ScHf4N5 (C2/m), O substituting for N (O_N) (site 1 of 3), on 1 of 15 sublattice sites | r²SCAN | lattice constant a: 5.539 Å | lattice constant b: 3.197 Å | lattice constant c: 13.18 Å | mean distance from the doped site to its 6 nearest neighbours: 2.348 Å | change in volume per atom: 0.171 %
Cd2Zn3S2Te3 (Cm), In substituting for Cd (In_Cd) (next to 4 Te), on 1 of 6 sublattice sites | r²SCAN | lattice constant a: 7.348 Å | lattice constant b: 4.244 Å | lattice constant c: 17.81 Å | mean distance from the doped site to its 4 nearest neighbours: 2.854 Å | change in volume per atom: 0.885 %
SiCo3Ge2 (P6/mmm) | r²SCAN | lattice constant a: 4.851 Å | lattice constant c: 3.856 Å | density: 7.398 g/cm³ | mean distance to the nearest neighbour: 2.390 Å | mean distance from Si to its 6 nearest neighbours: 2.426 Å
Sr4Cu2Al3 (C2/m) | GGA-PBEsol | lattice constant a: 16.70 Å | lattice constant b: 4.009 Å | lattice constant c: 7.723 Å | density: 3.787 g/cm³ | mean distance to the nearest neighbour: 2.823 Å | β of the conventional cell: 108.7 °
Pb8SSe7 (Pmmm) | r²SCAN | lattice constant a: 4.347 Å | lattice constant b: 8.695 Å | lattice constant c: 12.33 Å
2H-silver nickelate (P63/mmc), Mg substituting for Ag (Mg_Ag), on 1 of 8 sublattice sites | r²SCAN | lattice constant a: 2.941 Å | lattice constant c: 12.10 Å | mean distance from the doped site to its 2 nearest neighbours: 1.916 Å | change in volume per atom: 0.170 %
Al2O3 (Pm), N substituting for O (site 8 of 9), 1 in 18 | r²SCAN | lattice constant a: 7.252 Å | lattice constant b: 3.057 Å | lattice constant c: 7.616 Å | mean distance from the doped site to its 3 nearest neighbours: 1.877 Å | change in volume per atom: 1.540 %
CaCoMnGe2 (I-4m2), Pb substituting for Ge (Pb_Ge), on 1 of 10 sublattice sites | GGA-PBEsol | lattice constant a: 3.960 Å | lattice constant c: 10.65 Å | mean distance from the doped site to its 5 nearest neighbours: 2.612 Å | change in volume per atom: 3.221 %
ScTeSe4 (C2/m) | r2SCAN+D3(BJ) | lattice constant a: 12.06 Å | lattice constant b: 3.816 Å | lattice constant c: 6.753 Å | density: 5.252 g/cm³ | mean distance to the nearest neighbour: 2.706 Å | β of the conventional cell: 96.53 °
Cu4Al3 (R3m), Zn substituting for Al (Zn_Al) (site 3 of 3), dopant: Zn, 4.76% | r²SCAN | lattice constant a: 2.714 Å | lattice constant c: 43.22 Å | mean distance from the doped site to its 12 nearest neighbours: 2.643 Å | change in volume per atom: -0.268 %
VW4CrN6 (P3m1), Cu substituting for Cr (Cu_Cr), on 1 of 4 sublattice sites | GGA-PBEsol | lattice constant a: 2.813 Å | lattice constant c: 16.68 Å | mean distance from the doped site to its 6 nearest neighbours: 2.157 Å | change in volume per atom: 0.705 %
Sc3PtNi2 (P4/mmm), Lu substituting for Sc (Lu_Sc) (8-fold site), on 1 of 12 sublattice sites | r²SCAN | lattice constant a: 3.215 Å | lattice constant c: 9.570 Å | mean distance from the doped site to its 8 nearest neighbours: 2.818 Å | change in volume per atom: 0.983 %
filled skutterudite CaFe4Sb12, As substituting for Sb (As_Sb), on 1 of 24 sublattice sites | GGA-PBEsol | lattice constant a: 9.032 Å | mean distance from the doped site to its 2 nearest neighbours: 2.375 Å | change in volume per atom: -1.031 %
Zr7C3N4 (Cm), P substituting for N (P_N) (site 2 of 4), on 1 of 12 sublattice sites | r²SCAN | lattice constant a: 5.730 Å | lattice constant b: 3.309 Å | lattice constant c: 19.02 Å | mean distance from the doped site to its 6 nearest neighbours: 2.487 Å | change in volume per atom: 2.449 %
SrAuP (Pmmm) | r²SCAN | lattice constant a: 4.299 Å | lattice constant b: 4.345 Å | lattice constant c: 7.483 Å
Y8Ge5Te (I-4) | r²SCAN | lattice constant a: 8.937 Å | lattice constant c: 8.826 Å
HfPt3Se8 (C2/m) | HSE06+D3 | lattice constant a: 13.55 Å | lattice constant b: 3.695 Å | lattice constant c: 12.52 Å | density: 8.320 g/cm³ | mean distance to the nearest neighbour: 2.512 Å | β of the conventional cell: 117.3 °
TlAlF4 (C2/c) | r²SCAN | lattice constant a: 13.59 Å | lattice constant b: 5.070 Å | lattice constant c: 5.096 Å [lab value: b = 5.074 Å (neutron powder diffraction, on the paper's own axes)]
PdNi4In (F-43m) | r²SCAN | lattice constant a: 6.714 Å
ZnIn4Ga5 (P1) | GGA-PBEsol | lattice constant a: 5.711 Å | lattice constant b: 6.555 Å | lattice constant c: 6.739 Å
Hf4RuRh3 (I4/mmm), Ta substituting for Hf, 1 in 16 | r²SCAN | lattice constant a: 4.513 Å | lattice constant c: 13.39 Å | mean distance from the doped site to its 14 nearest neighbours: 2.975 Å | change in volume per atom: -0.429 %
LuAP (LuAlO3) (Pm-3m) | HSE | lattice constant a: 3.655 Å | density: 8.500 g/cm³ | mean distance to the nearest neighbour: 1.979 Å | mean distance from Lu to its 12 nearest neighbours: 2.584 Å [lab value: LuAlO3 (perovskite, Pnma): density = 8.3 g/cm³ (single crystal, Ce-activated)]
Ti3VCN3 (R3m) | r²SCAN | lattice constant a: 2.980 Å | lattice constant c: 29.25 Å | density: 5.503 g/cm³ | mean distance to the nearest neighbour: 2.093 Å | shortest distance between two atoms: 2.058 Å
Ti3SiO (Cmcm) | r²SCAN | lattice constant a: 3.147 Å | lattice constant b: 10.36 Å | lattice constant c: 7.948 Å | density: 4.811 g/cm³ | mean distance to the nearest neighbour: 2.194 Å | shortest distance between two atoms: 2.054 Å
Ba3CaPd (R-3m), La substituting for Ca (La_Ca), on 1 of 7 sublattice sites | r²SCAN | lattice constant a: 8.939 Å | lattice constant c: 10.95 Å | mean distance from the doped site to its 12 nearest neighbours: 4.442 Å | change in volume per atom: -0.353 %
Hf3Zr3Nb2N8 (C2/m) | r²SCAN | lattice constant a: 5.538 Å | lattice constant b: 3.197 Å | lattice constant c: 20.98 Å
Mg5Rh4In (P4/mmm) | r²SCAN | lattice constant a: 3.140 Å | lattice constant c: 16.37 Å | density: 6.666 g/cm³ | mean distance to the nearest neighbour: 2.709 Å | shortest distance between two atoms: 2.635 Å
Ti3TaAl2C2 (P3m1), B substituting for C (next to 6 Ti), 25% B | r²SCAN | lattice constant a: 3.074 Å | lattice constant c: 13.86 Å | mean distance from the doped site to its 6 nearest neighbours: 2.162 Å | change in volume per atom: 1.819 %
TaW3S8 (Imm2) | r2SCAN+D3(BJ) | lattice constant a: 3.209 Å | lattice constant b: 24.54 Å | lattice constant c: 5.561 Å
Hf3Zr3Co4Si6 (Amm2), Ru substituting for Co (Ru_Co) (site 2 of 2), on 1 of 12 sublattice sites | r²SCAN | lattice constant a: 12.82 Å | lattice constant b: 3.824 Å | lattice constant c: 9.990 Å | mean distance from the doped site to its 4 nearest neighbours: 2.385 Å | change in volume per atom: 0.718 %
Tl2Pt2O7 pyrochlore | r²SCAN | lattice constant a: 10.19 Å
K2NaLiTe2 (P-4m2) | HSE | lattice constant a: 4.956 Å | lattice constant c: 8.019 Å | density: 3.063 g/cm³ | mean distance to the nearest neighbour: 3.196 Å | mean distance from K to its 9 nearest neighbours: 3.663 Å